Computed values

DFT-r2SCAN predicts that orthorhombic CoFeNb (Imma) has a volume of 13 Å³/atom.
DFT-r2SCAN gives monoclinic Al$_3$AgLa$_3$ (C2/m) a volume of 26 Å³/atom.
DFT-r2SCAN gives tetragonal Ti$_2$Ac$_2$O$_5$S$_2$ (I4/mmm) a volume of 17 Å³/atom.
r2SCAN+rVV10 gives C13H14O3 (P-1) a volume of 9 Å³/atom.
DFT-r2SCAN predicts that orthorhombic niobium dioxide fluoride (NbO$_2$F) (Amm2) has a volume of 15 Å³/atom.
DFT-r2SCAN predicts that ZrPd4Zn2In (P4/mmm) has a volume of 16 Å³/atom.
r2SCAN+rVV10 gives monoclinic TaCo$_2$S$_3$ (P2$_1$/m) a volume of 17 Å³/atom.
DFT-r2SCAN predicts that CoIrSb2 (P-3m1) has a volume of 18 Å³/atom.
DFT-r2SCAN predicts that tetragonal Ag$_4$La$_5$Ca (P4/mmm) has a volume of 31 Å³/atom.
r2SCAN+U+rVV10 gives CsMnFe2Br8 (Cm) a volume of 33 Å³/atom.
DFT-r2SCAN gives orthorhombic Au$_2$Sr$_5$Ge$_2$ (Cmce) a volume of 31 Å³/atom.
As measured, Dy3Cu4Ge4 (Immm) has a volume of 17.48 Å³/atom (diffraction). DFT-r2SCAN predicts that Dy3Cu4Ge4 (Immm) has a volume of 17 Å³/atom.